First-principles data

Formula, Space group, System, Method, Remark, Result, measured
EuGaO3, C2/m, -, DFT-r2SCAN, -, total magnetic moment per atom 1.2 μ_B/atom, -
cubic Ga3YN4, "P-43m, cubic", on the lattice of Ga3InN4, GFN1-xTB (tight binding), -, Hill shear modulus 30.64 GPa; Young's modulus E in the Hill approximation 74.87 GPa; elastic modulus C11 84.56 GPa; elastic modulus C12 25.02 GPa; elastic modulus C44 31.23 GPa; Voigt-Reuss-Hill Poisson ratio ν_VRH 0.222, -
WReS4, -, nanosheet, DFT-PBEsol, -, DOS within ~0.2 eV of EF 0.523 states/eV per atom, -
Ba3Ni4Ga4, I-43m, -, DFT-PBE, -, ΔHf -0.3 eV/atom, -
rhombohedral TaGe2Sb, "R3m, rhombohedral", -, revPBE, -, DOS within ~0.2 eV of EF 0.572 states/eV per atom; mean carrier speed at the Fermi energy 3.598 10⁵ m/s, -
hexagonal NbPbS2, "P6_3/mmc, hexagonal", -, PBE+SOC, doubtful, DOS within ~0.2 eV of EF 0.355 states/eV per atom, -
rhombohedral Cs6OCl4, "R-3c, rhombohedral", -, DFT-PBEsol, -, mean atomic volume 37 Å3/atom, volume 38.18 Å³/atom (diffraction)
tetragonal NiCo2AgAl2, "P-4m2, tetragonal", -, DFT-PBEsol, -, ΔHf 0.3 eV/atom, -
tetragonal MgCdTe2, "I-42d, tetragonal", -, DFT (LDA), -, mean atomic volume 32 Å3/atom, -
Ba4Nb2O9, P-3m1, -, DFT-r2SCAN, -, ΔHf -3.2 eV/atom, -
Pb3HfTi2O9, P-3m1, -, r²SCAN+rVV10, -, calculated min. direct gap 2.651 eV, -
orthorhombic Pb2TiRuO6, "Pmm2, orthorhombic", +1.6% biaxial strain in the (001) plane, DFT-PBE, -, distance from Pb to its farthest first-shell neighbor 3.125 Å; ε⊥ (normal to the (001) plane) -1.662 %, -